[HSE06] Sr2SnO4 (distrontium stannate) (space group No. 138): calculated band-gap energy = 4.64 eV; vs experiment: Sr2SnO4 (Cmce): optical gap = 4.6 eV (roughly, at an unstated temperature, by optical absorption)
[r2SCAN] Ba2ZnSi2O7 (space group No. 15): atomic volume = 14.9 Å3/atom; vs experiment: volume = 14.81 Å³/atom (293 K, diffraction)